First-principles data

DFT-PBEsol gives orthorhombic ordered Mg<sub>0.5</sub>Cd<sub>0.5</sub>F<sub>2</sub> [Cmmm] (+1% biaxial strain in the (001) plane, other dimensions held) a calculated smallest valence-to-conduction band gap at the same k-point of 4.238 eV.
DFT-HSE06 gives 3C-carborundum [F-43m] a calculated smallest valence-to-conduction band gap at the same k-point of 5.721 eV. In the lab, it shows a smallest direct gap of 6.0 eV (3C, 298 K).
HSE06+SOC gives fluorite titanium(IV) oxide a calculated smallest valence-to-conduction band gap at the same k-point of 3.374 eV. When TiO2 (anatase, I41/amd) is measured, the smallest direct gap is 3.98 eV (experiment quoted from earlier work).
GW (G0W0@PBE) predicts that rhombohedral ordered Al<sub>0.5</sub>Ga<sub>1.5</sub>O<sub>3</sub> [R3] (+3% biaxial strain in the (0001) plane) has a calculated smallest valence-to-conduction band gap at the same k-point of 4.170 eV. Experiment gives Al0.5Ga1.5O3 (alloy, monoclinic beta, C2/m) a band gap of 5.15 eV (film, XPS energy loss onset).
DFT-PBEsol predicts that sanmartinite (zinc tungsten oxide) (+1.5% uniaxial strain along [100], other dimensions held) has a calculated smallest valence-to-conduction band gap at the same k-point of 2.864 eV.
GW (G0W0@PBE) gives cubic barium metatitanate [Pm-3m] (at 4 GPa) a calculated smallest valence-to-conduction band gap at the same k-point of 3.139 eV. Experimentally, BaTiO3 (Pm-3m) at ambient pressure has a band gap of 3.41 eV (thermal gap from high-temperature equilibrium conductivity (above 600 C), conductivity minimum vs PO2).
HSE03 predicts that rhombohedral ordered Sc<sub>0.5</sub>In<sub>0.5</sub>N [R-3m] (-1.6% biaxial strain in the (0001) plane) has a calculated smallest valence-to-conduction band gap at the same k-point of 3.689 eV.
revPBE gives cubic lead(II) zirconate [Pm-3m] a calculated smallest valence-to-conduction band gap at the same k-point of 2.502 eV.
LDA (VWN) predicts that trigonal zirconium disulphide [P-3m1] has a calculated smallest valence-to-conduction band gap at the same k-point of 1.303 eV.
HSE06@PBE gives monoclinic ordered Mg<sub>0.25</sub>Cd<sub>0.5</sub>Zn<sub>0.25</sub>Te [Cm] (+4.5% shear strain between [100] and [010]) a calculated smallest valence-to-conduction band gap at the same k-point of 1.783 eV.
r2SCAN+D3(BJ) predicts that hexagonal ZrSiC<sub>2</sub> [P6<sub>3</sub>mc] (-2.25% uniaxial strain along [0001]) has a calculated smallest valence-to-conduction band gap at the same k-point of 1.223 eV.
HSE06@PBE predicts that trigonal Al<sub>3</sub>P<sub>2</sub>As [P3m1] has a calculated smallest valence-to-conduction band gap at the same k-point of 3.141 eV.
DFT-r2SCAN predicts that orthorhombic ordered Mg<sub>0.5</sub>Zn<sub>0.5</sub>O [Pmn2<sub>1</sub>] (+1.6% biaxial strain in the (001) plane) has a calculated smallest valence-to-conduction band gap at the same k-point of 2.290 eV. Experimentally, Mg0.5Zn0.5O (alloy, P63mc) has a band gap of 4.5 eV (film).
DFT (LDA) gives tetragonal ordered Cs<sub>0.5</sub>Rb<sub>0.5</sub>Cl<sub>0.5</sub>I<sub>0.5</sub> [P4mm] (-2.4% biaxial strain in the (001) plane) a calculated smallest valence-to-conduction band gap at the same k-point of 3.814 eV.
DFT-PBEsol predicts that a sheet of tin(IV) oxide (-1% uniaxial strain in its plane, at right angles to a shortest lattice vector) has a calculated smallest valence-to-conduction band gap at the same k-point of 3.469 eV.
DFT-PBE gives a sheet of BiScSTe<sub>2</sub> (+1% biaxial strain in its plane) a calculated smallest valence-to-conduction band gap at the same k-point of 0.864 eV.